Formula & Symmetry & System & observed & Method & Remark & Result \\
\hline
HgAl4As4Se & R3m & on the lattice of HgGa4As4Se & - & HSE06 & - & calculated band gap 1.9 eV \\
Ba$_{2}$LaBiO$_{6}$ & Fm$\bar{3}$m & - & - & r2SCAN & - & volume 17 Å³ per atom \\
CdGaAlSSe$_{3}$ & P1 & (001) biaxial strain, ε = -1% & - & PBEsol & without LO-TO splitting & highest zone-center phonon frequency 415 cm⁻¹ \\
HfSnO$_{4}$ & Cmmm & (100) biaxial strain, ε = -1.5% & - & PET-MAD-S 1.6 (machine-learned potential) & - & energy relative to the unstrained cell 9.834 meV/atom; mean in-plane stress, positive in tension -8.748 GPa \\
MnSnAl & P4$_{2}$/mmc & - & - & v2-sregTM & - & density of states within about 0.2 eV of the Fermi level 0.517 states/eV per atom; spin polarisation near the Fermi level -4.85 %; largest spin moment on one atom 1.983 μB \\
ScAgS$_{2}$ & P3m1 & - & - & PET-OMat-S (machine-learned potential) & - & shear modulus (Hill average) 21.27 GPa; Young's modulus (Hill average) 57.81 GPa; elastic constant C11 102.5 GPa; elastic constant C12 45.04 GPa; elastic constant C13 53.10 GPa; elastic constant C33 108.2 GPa \\
ZrMoSe4 & Pmmn & on the lattice of ZrMoS4 & - & r²SCAN+rVV10 & - & density of states within about 0.4 eV of the Fermi level 0.506 states/eV per atom \\
PdAl & P2$_{1}$3 & - & - & SCAN & - & density of states within about 0.2 eV of the Fermi level 0.253 states/eV per atom \\
Sr$_{2}$YS$_{3}$ & P$\bar{3}$m1 & - & - & AM05 & - & density of states within about 0.2 eV of the Fermi level 0.234 states/eV per atom \\
ZrTa5 & Cmmm & - & - & vdW-DF3-opt2 & - & density of states within about 0.2 eV of the Fermi level 1.519 states/eV per atom \\
HfSnPt2Se8 & P2/m & +2.4% uniaxial strain along [100] & - & MACE-MPA-0+D3(BJ) (machine-learned potential) & - & lowest optical phonon at the zone centre (negative if imaginary) -47.44 cm⁻¹ \\
TiTaMo$_{2}$ & F$\bar{4}$3m & - & - & PET-OMAD-S (machine-learned potential) & - & longitudinal speed of sound in a polycrystal 4.835 km/s; transverse speed of sound in a polycrystal 2.052 km/s; elastic Debye temperature 275.2 K \\
In$_{3}$GaP$_{3}$As & Cm & - & - & r2SCAN & - & volume 25 Å³ per atom \\
1T-SnSe$_{2}$ & P$\bar{3}$m1 & at a pressure of 4 GPa & SnSe2 (P-3m1) at ambient pressure: volume 25.74 Å³/atom (diffraction) & LDA & - & volume 22 Å³ per atom \\
CuPt-ordered InGaP2 & R3m & - & - & GFN1-xTB (tight binding) & - & volume 24 Å³ per atom \\
Rb$_{2}$Cu$_{2}$HfS$_{4}$ & C222 & +3% strain applied along the [001] axis & - & PBEsol & - & volume 24 Å³ per atom \\
SiSe2 & P63mc & - & SiSe2 (bulk chain structure of edge-sharing tetrahedra, Ibam): highest zone-centre phonon 515 cm⁻¹ (Raman) & LDA & without LO-TO splitting & highest zone-center phonon frequency 486 cm⁻¹ \\
Ca$_{3}$SeC$_{3}$ & P$\bar{6}$m2 & - & - & r2SCAN & - & hole mass (harmonic mean over directions) 0.678 m_e \\
InGa3P3As & Amm2 & -1% uniaxial strain along [001] & - & B1WC & - & calculated band gap 1.8 eV \\
CsIrS₂ & R3̄m & - & - & LDA & doubtful & density of states within about 0.2 eV of the Fermi level 0.594 states/eV per atom \\
ZrTiSe$_{3}$Te & P3m1 & - & - & r²SCAN+rVV10 & without LO-TO splitting & highest zone-center phonon frequency 291 cm⁻¹ \\
Ba2MnZn2As2O2 & I4/mmm & +1% biaxial strain in the (001) plane & - & AM05 & - & net magnetic moment 0.5 μB per atom \\
Re$_{4}$S$_{4}$Te$_{3}$Se & R3m & - & - & PBEsol & - & density of states within about 0.4 eV of the Fermi level 0.190 states/eV per atom; shear modulus (Hill average) 47.21 GPa; Young's modulus (Hill average) 119.4 GPa; highest zone-centre vibration of the computed cell 453.8 cm⁻¹; energy of mixing from ReSTe and ReSSe in the F-43m structure 9.81 meV/atom; Poisson's ratio (Hill average) 0.265 \\
MgCu$_{2}$GeTe$_{4}$ & I$\bar{4}$2m & (001) biaxial strain, ε = +1.5% & - & PBEsol+D3(BJ) & - & volume 27 Å³ per atom \\